Calculated properties

| formula | symmetry | system | experiment | functional | remark | result |
|---|---|---|---|---|---|---|
| ordered Si$_{1.5}$Sn$_{0.5}$C | P3m1 | - | - | HSE06 hybrid DFT | - | DOS near E$_{F}$ (about ±0.4 eV) 0.076 states/eV per atom |
| KVS$_{2}$O$_{8}$ | R-3 | - | - | r2SCAN+D3(BJ) | - | calculated maximum gap around the Fermi energy 1.717 eV; calculated energy gap between occupied and unoccupied states 1.036 eV |
| Sr$_{3}$TaNbO$_{8}$ | R3m | - | - | GW (G0W0 from HSE06) | - | 50th-percentile optical transition energy 10.77 eV |
| MgV$_{2}$Rh$_{3}$ | P4/mmm | - | - | r2SCAN meta-GGA | - | E$_{form}$ -0.44 eV/atom |
| 3R β-CuCNS | R3m | Ge substituting for C, 1 in 13 | undoped CuCNS (beta, hexagonal (rhombohedral), R3m): band gap 3.6 eV (powder, UV-visible absorption) | HSE06 hybrid DFT | - | calculated maximum gap around the Fermi energy 1.683 eV; calculated energy gap between occupied and unoccupied states 1.430 eV |
| Bi3InSe6 | Cmc21 | - | - | DFT (PBEsol) | - | V/N 28.2 Å³ per atom |
| YMnGe | P4/nmm | - | - | MACE-MPA-0 (machine-learned potential) | - | minimum optical phonon frequency ω$_{min}$ at the Γ point (imaginary modes negative) 101.3 cm⁻¹ |
| Hf$_{2}$Co$_{2}$Au | P4/mbm | (1 0 1) facet, slab thickness = 10.2 Å | - | r2SCAN+rVV10 | - | work function φ 3.83 eV |
| BaMg8Al4 | I4/mmm | Cd substituting for Mg (10-fold site), 1 in 32 | - | r2SCAN meta-GGA | - | substitution energy E$_{sub}$ -0.14 eV |
| HfCu$_{4}$Al | F-43m | Cu$_{\mathrm{Hf}}$[0], relative to the pure elements, supercell of 48 atoms | - | r2SCAN meta-GGA | doubtful | E$_{f}$ 0.37 eV |
| TaMo$_{3}$S$_{6}$Se$_{2}$ | P-6m2 | - | - | rVV10 | - | DOS near E$_{F}$ (about ±0.4 eV) 0.215 states/eV per atom |
| Mo$_{3}$Al$_{8}$ | C2/m | Ga$_{\mathrm{Al}}$ (site 4 of 4), sublattice concentration 1/24 | - | r2SCAN meta-GGA | doubtful: the average over energy may be far from the value at the Fermi level itself, and can even change the other way | DOS near E$_{F}$ (about ±0.4 eV) 0.167 states/eV per atom |
| Cs$_{2}$Ag$_{2}$HfSe$_{4}$ | C222 | Nb$_{\mathrm{Hf}}$, sublattice concentration 1/4 | - | HSE06 hybrid DFT | doubtful: it includes the strain energy of another functional's geometry | substitution energy E$_{sub}$ 2.32 eV |
| CaCuF5 | P-1 | Eu substituting for Ca, 1 in 4 | - | r2SCAN meta-GGA | not the ground state | DOS near E$_{F}$ (about ±0.4 eV) 0.111 states/eV per atom; spin polarization P close to the Fermi level -29.95 %; total spin magnetic moment of the cell 13 μB; maximum local spin moment 5.977 μB |
| K2AgVCl6 | P-3m1 | (10-10) surface, 5.9 Å film | - | PBEsol+SOC | - | net magnetization 0.20 μB per atom |
| YbHg$_{2}$ | - | thin film exposing the (11-20) face, ~10 Å thick, outermost Hg replaced by Au | - | r2SCAN meta-GGA | doubtful | DOS near E$_{F}$ (about ±0.2 eV) 0.408 states/eV per atom |
| ordered ZrRhSb$_{0.5}$As$_{0.5}$ | P-4m2 | - | - | r2SCAN meta-GGA | - | V/N 19.8 Å³ per atom |
| MnP-type FeAs | Pnma | (001) surface, 11.8 Å film | - | r2SCAN meta-GGA | not the ground state | net magnetization 0.86 μB per atom |
| Ba$_{3}$Cu$_{2}$O$_{5}$ | Immm | (0 1 0) facet, slab thickness = 8.1 Å | - | WC | doubtful: it includes the strain energy of another functional's geometry | surface energy 0.85 J/m2 |
| BaSrAu$_{3}$ | Amm2 | - | - | SG4 | doubtful: it includes the strain energy of another functional's geometry | E$_{form}$ -0.60 eV/atom |
| Ag$_{3}$SbS$_{2}$Se$_{2}$ | C2 | O$_{\mathrm{S}}$, sublattice concentration 1/8 | - | HISS+SOC | doubtful | calculated maximum gap around the Fermi energy 1.360 eV |
| Sc$_{3}$Zr$_{2}$Co$_{2}$ | - | thin film exposing the (001) face, thickness: approx. 15 Å, indexing: ordered cell, substitution: Y for outermost Sc | - | LDA+SOC | - | DOS near E$_{F}$ (about ±0.2 eV) 1.284 states/eV per atom |
| ordered Sn$_{0.5}$Ge$_{0.5}$SSe | Cm | - | - | r2SCAN+D3(BJ) | doubtful: differences from other cells or methods may come from unequal k-meshes, smearings or other settings | harmonic mean of the directional hole effective masses 0.582 m₀ |
| MnPd$_{2}$O$_{6}$ | P-31m | free-standing 2D crystal, 2-layer slab | - | r2SCAN+rVV10 | - | electron effective mass 0.85 m₀ |
| La$_{9}$Co$_{2}$Sn$_{3}$ | P-3m1 | V$_{\mathrm{Co}}$[0], 28 atoms per supercell | - | HSE06 hybrid DFT | - | DOS near E$_{F}$ (about ±0.4 eV) 0.771 states/eV per atom |
| Zr$_{4}$IrGa | I422 | (1 0 0) facet, slab thickness = 16.5 Å | - | r2SCAN-L | - | work function φ 3.26 eV |
| Zr6AlN | R-3 | - | - | PET-OMAD-S (machine-learned potential) | - | minimum optical phonon frequency ω$_{min}$ at the Γ point (imaginary modes negative) 71.15 cm⁻¹ |
| Hf$_{3}$Zr$_{2}$C$_{3}$N$_{2}$ | Cm | B$_{\mathrm{C}}$ (site 3 of 3), sublattice concentration 1/9 | - | HSE06 hybrid DFT | - | substitution energy E$_{sub}$ 1.12 eV |
| Ru4Co5 | I4/mmm | - | - | MS1 | - | DOS near E$_{F}$ (about ±0.4 eV) 0.991 states/eV per atom; spin polarization P close to the Fermi level 0.83 %; maximum local spin moment 1.777 μB |
| W$_{4}$MoO$_{12}$ | I4/mmm | vanadium at the tungsten position, sublattice concentration 1/8 | - | HSE06 hybrid DFT | doubtful: the cells may differ in a second way, such as a distortion that only some of them made, so their differences needn't come from the stated change | substitution energy E$_{sub}$ -2.72 eV |
| GaAl$_{6}$P$_{2}$As$_{5}$ | R3m | - | - | PBE0 | - | calculated maximum gap around the Fermi energy 2.617 eV; calculated energy gap between occupied and unoccupied states 2.617 eV |
| LiH2SeI | Pmma | neutral Li interstitial, 40-atom cell, from the pure elements | - | r2SCAN meta-GGA | - | E$_{f}$ -0.49 eV |